Calculated properties

Crystal & lab value & Method & Electronic DOS in a window of about ±0.2 eV centered on the Fermi energy [states/eV per atom] & Mean Fermi velocity ⟨vF⟩ [10⁵ m/s] & Spin polarisation near the Fermi level [%] & Largest on-site spin moment [μB] \\
\hline
Ni & ordered moment 0.62 μB (for Ni, neutron scattering) & RPBE & 1.748 & 2.766 & -79.96 & 0.662 \\